First-principles data

With r2SCAN+U, we obtain for Ba2CoO4 in Cmcm, #63 a Weiss temperature θ_W of -115 K. Experiment gives Ba2CoO4 (P21/c) a Curie-Weiss temperature of -109 K (roughly, along a, from the magnetic susceptibility, on a single crystal). Calculations on K2CeMgTe4 in P2/m, #10 with r2SCAN+rVV10 yield a hole effective mass at 5° from the a axis of 1.0 mₑ, a hole mass along the b-axis of 2.1 mₑ and a m_h at 5° to the (001) plane normal of 6.0 mₑ. With r2SCAN, we obtain for lanthanum oxyselenide in I4/mmm, #139 a V/N of 20.7 Å³ per atom. When La2O2Se (P-3m1) is measured, the volume is 20.44 Å³/atom (diffraction). With r2SCAN + spin-orbit coupling, we obtain for KAgSn2Br6 in P1 a valence-band spin splitting Δ_v of 49 meV, a coefficient α of the SOC-induced valence-band spin splitting of 0.48 eV Å, a spin splitting of the conduction band of 120 meV and a spin-splitting parameter α of the conduction band of 0.53 eV Å. With r2SCAN, we obtain for NbNi3Ga2 in P4/mmm an imaginary part of the interband dielectric function at 0.5 eV of 49, an imaginary part of the interband dielectric function at 0.75 eV of 26, an imaginary part of the interband dielectric function at 1 eV of 18, an imaginary part of the interband dielectric function at 1.25 eV of 17, an imaginary part of the interband dielectric function at 1.5 eV of 15 and an imaginary part of the interband dielectric function at 2 eV of 11. With r2SCAN, we obtain for Ca5Au6In in Immm, #71 a Drude plasma energy ħΩ_p of 4.03 eV, a r.m.s. Fermi speed of 5.11 ×10⁵ m/s, a product of resistivity and mean free path of 17.3 ×10⁻¹⁶ Ω m², a smallest principal plasma frequency of 3.53 eV, a max. plasma freq. of 4.83 eV and a figure of merit ρλ along the optimal transport axis of 12.6 ×10⁻¹⁶ Ω m². Calculations on Hf4ZnAlC2 in P-6m2, #187 with r2SCAN yield an imaginary part of the interband dielectric function at 0.5 eV of 28, an imaginary part of the interband dielectric function at 0.75 eV of 28, an imaginary part of the interband dielectric function at 1 eV of 25, an imaginary part of the interband dielectric function at 1.25 eV of 27, an imaginary part of the interband dielectric function at 1.5 eV of 19 and an imaginary part of the interband dielectric function at 2 eV of 11. With r2SCAN+rVV10, we obtain for NaPdH2F8 in P-1 an energy above hull (E_hull) of 22 meV atom⁻¹, a cohesive energy per atom of 3.14 eV atom⁻¹ and a ρ_calc of 3.34 g/cm^3. With r2SCAN, we obtain for ScMgPdAg in F-43m, #216 an elastic modulus c11 of 126 GPa, an elastic modulus c12 of 80.7 GPa and an elastic modulus c44 of 40.1 GPa. With r2SCAN, we obtain for LaPd6In6 in Immm, #71 an imaginary part of the interband dielectric function at 0.5 eV of 116, an imaginary part of the interband dielectric function at 0.75 eV of 51, an imaginary part of the interband dielectric function at 1 eV of 32, an imaginary part of the interband dielectric function at 1.25 eV of 25, an imaginary part of the interband dielectric function at 1.5 eV of 21 and an imaginary part of the interband dielectric function at 2 eV of 19. With HSE06, we obtain for (C4H4N2)(C2I2F4) in P-1, #2 a calculated band-gap energy of 4.46 eV. With r2SCAN, we obtain for Rb2HgF4 in I4/mmm, #139 a G of 11.8 GPa, a Young's modulus (Y) of 32.1 GPa, a Poisson's ratio of 0.36, a ρ_calc of 5.15 g/cm^3, a bulk modulus B of 37.7 GPa and a universal anisotropy of 1.4. Calculations on PdV2Se2S4 in C2/m, #12 with r2SCAN+rVV10 yield a heat of formation of -0.72 eV atom⁻¹. Calculations on C7H10N6O8S in P-1, #2 with r2SCAN+rVV10 shifted to the HSE06 gap yield a zero-frequency electronic refractive index of 1.92, a high-frequency dielectric constant of 3.67, a refractive index at 589 nm of 2.05, a static electronic birefringence of 0.601, a Δn(589 nm) of 0.753 and a direct absorption edge (α = 1 μm⁻¹) of 2.68 eV. Calculations on MgVP2O7 in P2_1/c, #14 with r2SCAN+U yield a bulk-to-shear modulus ratio of 1.95, a longitudinal acoustic velocity of 7.93 km s⁻¹, a v_t of 4.38 km s⁻¹, a mean sound velocity v_m of 4.88 km s⁻¹, a characteristic Debye temperature Θ of 648 K and a κ_ph,min of 1.9 W/m-K. Calculations on chalcopyrite ZnGeSb2 with r2SCAN+rVV10 shifted to the HSE06 gap yield a zero-frequency electronic refractive index of 4.01, a high-frequency dielectric constant of 16.1, a refractive index at 589 nm of 4.00, a static electronic birefringence of 0.046, a Δn(589 nm) of 0.607 and a direct absorption edge (α = 1 μm⁻¹) of 0.72 eV. Calculations on MnTe in F-43m with r2SCAN+rVV10 yield an electron effective mass of 1.30 mₑ. With r2SCAN, we obtain for Co4Al11 in P-1 a heat of formation of -0.31 eV atom⁻¹. With r2SCAN shifted to the HSE06 gap, we obtain for Na2ScCrS4 in P2/m a n(589 nm, E ⊥ ab) of 2.46, a refractive index n along [100] at λ = 589 nm of 2.78 and an index of refraction along b at a wavelength of 589 nm of 2.80. With r2SCAN, we obtain for BaYAu2Ge2 in P-3m1, #164 a L* of 76, a redness (a*) of 1, a CIELAB b* (+ yellow, − blue) of 11 and a metric chroma C*_ab of 11. With r2SCAN shifted to the HSE06 gap, we obtain for Li3Y2USe6 in C2/m a refractive index n along [100] at λ = 589 nm of 2.17, an index of refraction along b at a wavelength of 589 nm of 2.19 and a n(589 nm, E ⊥ ab) of 2.38. Calculations on GaAm3O6 in Cmc21 with r2SCAN yield a ⟨q_Bader⟩(Ga) of 1.84 e, a ⟨q_Bader⟩(Am) of 2.07 e and a ⟨q_Bader⟩(O) of -1.34 e. Calculations on Na3LaNp2Se6 in C2/m, #12 with r2SCAN+rVV10 yield an effective density of states in the valence band at 300 K of 5.2e+19 per cm³, a valence-band separation E_v1 − E_v2 within the VBM spin channel of 0.00 eV and a depth of the opposite-spin valence-band top below the VBM of 1.66 eV. With r2SCAN+U, we obtain for LiAgNpCl6 in P-31c, #163 a calculated min. direct gap of 1.88 eV and a calculated band gap with SOC of 1.78 eV.